{"formula": "ordered Si2.5Ge0.5C2", "sg": "Cm", "case": "neutral Si-site vacancy (V_Si) (site 4 of 5), supercell of 30 atoms", "xc": "r2SCAN", "average nearest-neighbor outward relaxation at the defect site [Å]": 0.356, "largest atomic shift in the host crystal [Å]": 0.852}
{"formula": "Si6Ge5Sn", "sg": "P3m1", "xc": "LDA", "electronic DOS in a window of about ±0.4 eV centered on the Fermi energy [states/eV per atom]": 0.075}
{"formula": "Al2GaP2As", "sg": "P3m1", "case": "(11-20) surface, 7.8 Å film", "xc": "LDA", "electron affinity (EA) [eV]": 4.52}
{"formula": "InGaS2", "sg": "P-6m2", "case": "Cd substituting for In, 25% Cd", "xc": "PBE+D3(BJ)", "length of lattice vector a [Å]": 3.742, "unit-cell parameter c [Å]": 15.50, "average bond length at the dopant site (4 nearest neighbors) [Å]": 2.547, "lattice volume change on a per-atom basis [%]": -1.049}
{"formula": "LaCuOTe", "sg": "P4/nmm", "case": "(100) surface, 4.1 Å film", "xc": "PBEsol", "mean NN distance [Å]": 2.360, "z_max − z_min of the slab's atomic positions [Å]": 3.354, "smallest interatomic separation [Å]": 2.242}
{"formula": "IrMo", "sg": "R-3m", "case": "(10-10) facet, t_film = 6.3 Å", "xc": "PBEsol", "work function Φ [eV]": 4.72}
{"formula": "Sc2Ge2S5", "case": "Hf at the Sc position (Hf_Sc) in a sheet, Hf doping level: 25%", "xc": "optB86b-vdW", "remark": "doubtful", "work function Φ [eV]": 5.09}
{"formula": "wurtzite BP", "case": "(10-10) facet, t_film = 13.8 Å", "xc": "r2SCAN", "remark": "doubtful: it includes the strain energy of another functional's geometry", "E_surf [J m-2]": 1.60}
{"formula": "NaCl-type AgCl", "case": "(110) facet, t_film = 9.6 Å", "xc": "PET-OMAD-S+D3(BJ) (machine-learned potential)", "E_surf [J m-2]": 0.70}
{"formula": "B27 FeB", "xc": "rev-vdW-DF2", "remark": "doubtful: it includes the strain energy of another functional's geometry", "formation energy [eV/atom]": -0.40, "experiment": "formation enthalpy = -17 kcal/mol (298 K)"}
{"formula": "Pb4S2SeTe", "sg": "C2/m", "case": "(100) facet, t_film = 14.1 Å", "xc": "PW91", "electron affinity (EA) [eV]": 4.09}
{"formula": "Si2GeC", "sg": "P-4m2", "xc": "SCAN", "remark": "doubtful: the cell and its end members may not have kept one structure", "alloy formation enthalpy from the F-43m parent compounds SiGe and SiC [meV atom⁻¹]": 446.5}
{"formula": "Pt2TiZrSi2", "sg": "Pmn21", "case": "(100) facet, t_film = 7.7 Å", "xc": "LDA", "remark": "doubtful: it includes the strain energy of another functional's geometry", "E_surf [J m-2]": 2.74}
{"formula": "HfZrTiGeO8", "sg": "P222", "xc": "r2SCAN+rVV10", "remark": "doubtful", "conduction-band effective mass [m0]": 2.58}
{"formula": "MoSiC2", "sg": "P63mc", "case": "(11-20) facet, t_film = 4.7 Å", "xc": "optB88-vdW", "work function Φ [eV]": 4.82}
{"formula": "BeI2", "sg": "C2/c", "case": "Li at the Be position (Li_Be), substitution level 1/10", "xc": "PBE+D3(BJ)", "length of lattice vector a [Å]": 8.367, "cell parameter along the b axis [Å]": 11.24, "unit-cell parameter c [Å]": 5.802, "average bond length at the dopant site (4 nearest neighbors) [Å]": 2.663, "lattice volume change on a per-atom basis [%]": -1.462}
{"formula": "Ni2As", "sg": "P-62m", "xc": "PW91", "volume per atom [Å³/atom]": 12.7}
{"formula": "Y2O3", "sg": "Pbcn", "xc": "PBEsol", "volume per atom [Å³/atom]": 13.8, "experiment": "Y2O3 (Ia-3): volume = 15.07 Å³/atom (298 K, diffraction)"}
{"formula": "Si3GeSn2", "sg": "Imm2", "case": "Co at the Si position (Co_Si) (next to 4 Sn), substitution level 1/15", "xc": "RPBE", "remark": "doubtful: the moment doesn't fit the electron count, so bands are partly filled on this k-mesh", "total spin magnetic moment of the cell [Bohr magnetons]": 0.750, "maximum local spin moment [Bohr magnetons]": 0.710}
{"formula": "AlGaInN3", "sg": "P21", "case": "(100) facet, t_film = 9.8 Å", "xc": "PBEsol", "ionisation energy [eV]": 5.46}
{"formula": "TlBiSeTe", "sg": "R3m", "case": "(11-20) surface, 6.5 Å film", "xc": "PBE0@PBE", "electron affinity (EA) [eV]": 3.73}
{"formula": "Nb2SnS6", "sg": "C2/m", "case": "2D form, 2L", "xc": "PBE+D3(BJ)", "mean NN distance [Å]": 2.502, "out-of-plane distance between the outermost atoms [Å]": 9.343, "mean interlayer d-spacing [Å]": 5.513}
{"formula": "GaAlSbAs", "sg": "Pmm2", "xc": "HSE03", "remark": "doubtful: it includes the strain energy of another functional's geometry", "alloy formation enthalpy from the P-4m2 parent compounds Al2SbAs and Ga2SbAs [meV atom⁻¹]": 1.873}
{"formula": "MgZnSnGeO6", "sg": "R3", "xc": "r2SCAN", "conduction-band effective mass [m0]": 0.28}